Task: estimate the PBEsol result for the (001) surface of Fe5Co6Si (Immm) (5.9 Å film).
Answer: surface energy per unit area 2.72 J/m^2

Task: estimate the r²SCAN+rVV10 result for IrLa3O7 (Cmcm).
Answer: magnetic moment 0.18 μ_B/atom

Task: estimate the r²SCAN+SOC result for CaSrNF(11-20) (R3m) (d_slab = 7.2 Å).
Answer: CBM depth below vacuum 1.61 eV

Task: estimate the PBEsol result for ordered Cs0.2Rb0.8F(010) (C2/m) (d_slab = 4.0 Å).
Answer: ionization potential 5.55 eV

Task: estimate the MACE-MPA-0+D3(BJ) (machine-learned potential) result for a neutral Se vacancy (V_Se) (site 1 of 3) in Ga2Se3 (C2/m) (Ga-rich case, periodic cell with 30 atoms).
Answer: formation energy 1.52 eV

Task: estimate the HSE06 result for Rb8Na4Bi3As (Imm2).
Answer: calculated energy gap 0.40 eV

Q: What does PBEsol give for a neutral Cl self-interstitial (Cl_i) in BiMnCsCl6 (P312) (vs. pure elements, 27 atoms/cell)?
A: The formation energy is -0.50 eV.

Q: What does r2SCAN give for Ga3AlCa4O10 (C2)?
A: The formation energy referenced to the Ima2 phases of Ca2Ga2O5 and Ca2Al2O5 is -2.334 meV per atom.

Q: What does r2SCAN give for the (11-20) surface of WCr3Al2C2 (P3m1) (4.3 Å film) (remark: doubtful)?
A: The surface energy per unit area is 2.38 J/m^2.

Task: estimate the r²SCAN+rVV10 result for NiRhY3(010) (P2_1/m) (d_slab = 7.9 Å).
Answer: mean density of states in a window of roughly ±0.2 eV centred on E_F 0.819 states/eV per atom

Task: estimate the HSE06 result for a neutral Te antisite on the Cu site (Te_Cu) in CuScCaS2Te (Cmcm) (vs. pure elements, 36 atoms/cell) (remark: doubtful: it includes the strain energy of another functional's geometry).
Answer: formation energy 4.09 eV

Q: What does PBEsol give for a neutral Al antisite on the Ga site (Al_Ga) (site 1 of 2) in Al3Ga2In3N8 (Cmm2) (vs. pure elements, 32 atoms/cell)?
A: The formation energy is -1.68 eV.

Task: estimate the optB88-vdW result for Pt substituting for Ir in Sc4Ir2In (R-3m) (1 in 8).
Answer: mean density of states in a window of roughly ±0.4 eV centred on E_F 0.625 states/eV per atom

Q: What does PBEsol give for AlCoIrMn(110) (F-43m) (d_slab = 10.3 Å)?
A: The magnetic moment is 1.02 μ_B/atom.

Task: estimate the HSE06 result for substitutional Co on the Ni site (Co_Ni) (next to 4 Ni and 8 Pt) in PtNi (C2/m) (1-in-16 replacement) (remark: doubtful: the cells may be in different spin or electronic states, so their differences needn't come from the stated change).
Answer: mean density of states in a window of roughly ±0.4 eV centred on E_F 0.323 states/eV per atom, degree of spin polarisation around E_F -21.65 %, total spin magnetic moment of the cell 21.27 μB and highest spin moment of any atom 2.392 μB

Q: What does rev-vdW-DF2 give for a neutral Ga-on-S antisite in Ga2SeS (R3m) (28-atom cell) (remark: doubtful: the moment doesn't fit the electron count, so bands are partly filled on this k-mesh)?
A: The calculated largest spacing between adjacent energy levels near the Fermi level is 0.566 eV and the calculated gap between the highest occupied and lowest unoccupied levels is 0.000 eV.

Q: What does PBEsol give for ThCr2Si2-type Co2NdP2(101) (d_slab = 7.1 Å)?
A: The surface energy per unit area is 1.42 J/m^2.

Q: What does vdW-DF2 give for CoLaPoO6(11-20) (P312) (d_slab = 10.4 Å)?
A: The highest spin moment of any atom is 1.178 μB.

Q: What does PBEsol give for AlGa3Ca (I4mm)?
A: The cell volume per atom is 20.3 Å³ per atom.

Q: What does HSE06 give for a neutral F vacancy (V_F) (next to 2 Cd) in CdK2CsF5 (Immm) (cell size N_atoms = 36)?
A: The calculated largest spacing between adjacent energy levels near the Fermi level is 3.906 eV, the calculated gap between the highest occupied and lowest unoccupied levels is 1.349 eV, the total spin magnetic moment of the cell is 1 μB and the highest spin moment of any atom is 0.062 μB.

Task: estimate the HSE06 result for La2Pd3AgP4 (P-4m2).
Answer: c33 186.7 GPa, c44 55.74 GPa and Poisson's ratio (Voigt–Reuss–Hill average) 0.329

Q: What does LDA give for Au4Lu(100) (I4/m) (d_slab = 9.9 Å)?
A: The calculated energy gap is 0.00 eV.

Task: estimate the r2SCAN result for Sc4Pd2AuIn (R-3m).
Answer: E_form -0.81 eV/atom

Q: What does HSE06 give for Pt7Ti(100) (I4/mmm) (d_slab = 7.8 Å) (remark: doubtful: it includes the strain energy of another functional's geometry)?
A: The surface energy per unit area is 2.21 J/m^2.

Q: What does PBEsol give for substitutional Y on the Th site (Y_Th) (4-fold site) in Th3N4 (R-3m) (1-in-21 replacement)?
A: The calculated largest spacing between adjacent energy levels near the Fermi level is 1.391 eV and the calculated gap between the highest occupied and lowest unoccupied levels is 0.000 eV.
Experimentally, undoped Th3N4 (R-3m) has a band gap of 1.7 eV.

Q: What does r²SCAN+rVV10 give for SnNi2Y2(010) (Immm) (d_slab = 5.6 Å)?
A: The work function Φ is 3.79 eV.

Q: What does r²SCAN+rVV10 give for Ga3FeLa3Ge2 (P-62m)?
A: The mean density of states in a window of roughly ±0.2 eV centred on E_F is 0.445 states/eV per atom.

Task: estimate the PET-MAD-S 1.6 (machine-learned potential) result for InAg2Sr2 (P4/mbm) (remark: without LO-TO splitting).
Answer: ω_max(Γ) 138 1/cm

Q: What does rVV10 give for an atomically thin sheet of YHSe2 (P2_1/m) (2-layer)?
A: The cleaving energy is 0.33 J/m^2.

Task: estimate the TASK result for the (10-11) surface of hcp Al (P63/mmc) (19.6 Å film).
Answer: work function Φ 3.97 eV
Experimentally, Al (phase not stated) has a work function of 4.25 eV (in vacuum).

Task: estimate the PBEsol result for Mg4YPt5 (P4/mmm).
Answer: E_form -0.85 eV/atom

Task: estimate the r²SCAN+D3(BJ)-ATM result for a neutral H interstitial (H_i) in pyrite-type PdN2 (Pd-rich case, periodic cell with 48 atoms) (remark: doubtful: it includes the strain energy of another functional's geometry).
Answer: formation energy 0.97 eV